Calculated properties

When Hg2CrAl3O8 in R-3m is calculated with PET-OMat-S (machine-learned potential), the lowest optical phonon frequency at Γ (imaginary shown as negative) is 79.03 cm-1.
We ran MACE-MPA-0 (machine-learned potential) on Sr4SO3 in P-43m and found that its lowest optical phonon frequency at Γ (imaginary shown as negative) is 81.14 cm-1.
We ran PET-MAD-S 1.6 (machine-learned potential) on Ta4AuC2Sb in P-6m2 and found that its lowest optical phonon frequency at Γ (imaginary shown as negative) is 40.67 cm-1.
When MoAl8 in I4/mmm is calculated with HSE06 hybrid DFT, the lowest optical phonon frequency at Γ (imaginary shown as negative) is 97.82 cm-1.
When Pb3GeSe4 in I4/mmm is calculated with DFT (PBEsol), the lowest optical phonon frequency at Γ (imaginary shown as negative) is -111.8 cm-1, the R(589 nm) is 62.21 %, the refractive index at 589 nm is 5.967, the 589 nm extinction coefficient is 3.823, the refractive index at 193 nm is 1.087 and the 193 nm extinction coefficient is 1.372.
We ran PET-OMat-S+D3(BJ) (machine-learned potential) on C14H10Br4FeS9 in P-1 (P = 4 GPa) and found that its lowest optical phonon frequency at Γ (imaginary shown as negative) is 22.68 cm-1.
We ran DFT (PBEsol) on wurtzite LiBr and found that its lowest optical phonon frequency at Γ (imaginary shown as negative) is 43.16 cm-1, its mean clamped-ion dielectric constant is 2.845, its zero-frequency electronic refractive index (directional average) is 1.687 and its double refraction (ne − no) is 0.013. In experiments on LiBr (Fm-3m), the electronic permittivity is 3.16 (293 K). In experiments on LiBr (NaCl type, Fm-3m), the refractive index is 1.784 (at 589 nm, 291 K).
We ran MACE-MPA-0 (machine-learned potential) on Ir6NiRu in Cmmm and found that its lowest optical phonon frequency at Γ (imaginary shown as negative) is 85.64 cm-1.
When CrPt3As2 in Ibam is calculated with PET-OMat-S (machine-learned potential) (remark: not the ground state), the lowest optical phonon frequency at Γ (imaginary shown as negative) is -27.78 cm-1.
We ran EAM (force field) on PtPd15 in P-6m2 and found that its lowest optical phonon frequency at Γ (imaginary shown as negative) is 55.18 cm-1.
We ran DFT (PBEsol) on YbMn2Ga2 in I4/mmm (remark: not the ground state) and found that its lowest optical phonon frequency at Γ (imaginary shown as negative) is 88.69 cm-1.
When CoFeAs in F-43m is calculated with PET-OMat-S (machine-learned potential), the lowest optical phonon frequency at Γ (imaginary shown as negative) is 216.0 cm-1.
When Au8Ag3 in C2/m is calculated with PET-MAD-S 1.6 (machine-learned potential), the lowest optical phonon frequency at Γ (imaginary shown as negative) is 38.74 cm-1.
When MnFe5Co2 in I4/mmm is calculated with MEAM (force field), the lowest optical phonon frequency at Γ (imaginary shown as negative) is 64.46 cm-1.
When In2TeO6 in Cmce is calculated with MACE-MPA-0+D3(BJ) (machine-learned potential), the lowest optical phonon frequency at Γ (imaginary shown as negative) is -120.4 cm-1.
When Hg5Se2Te3 in Immm is calculated with PET-OMat-S (machine-learned potential), the lowest optical phonon frequency at Γ (imaginary shown as negative) is -73.07 cm-1.
When ErAuZn4 in F-43m is calculated with PET-OMat-S (machine-learned potential), the lowest optical phonon frequency at Γ (imaginary shown as negative) is 27.49 cm-1.
When EuPd5 in F-43m is calculated with PET-OMat-S (machine-learned potential), the lowest optical phonon frequency at Γ (imaginary shown as negative) is 45.72 cm-1.
When a sheet of MgCl2 (-0.5% biaxial strain in its plane) is calculated with WC, the lowest optical phonon frequency at Γ (imaginary shown as negative) is 157.2 cm-1.
We ran MACE-MPA-0 (machine-learned potential) on SrAl2PtO6 in R-3 and found that its lowest optical phonon frequency at Γ (imaginary shown as negative) is 90.45 cm-1.
When Ti6CoS2 in P-62m is calculated with SevenNet-l3i5 (machine-learned potential), the lowest optical phonon frequency at Γ (imaginary shown as negative) is 82.74 cm-1.
When ordered LiMg0.5Hg0.5N in R3m is calculated with PET-OMat-S (machine-learned potential), the lowest optical phonon frequency at Γ (imaginary shown as negative) is 106.0 cm-1.
We ran HSE06 hybrid DFT on Au4In in I4/m and found that its lowest optical phonon frequency at Γ (imaginary shown as negative) is 54.96 cm-1.
When MnFe2In in P4/mmm is calculated with DFT (PBEsol), the lowest optical phonon frequency at Γ (imaginary shown as negative) is 139.2 cm-1.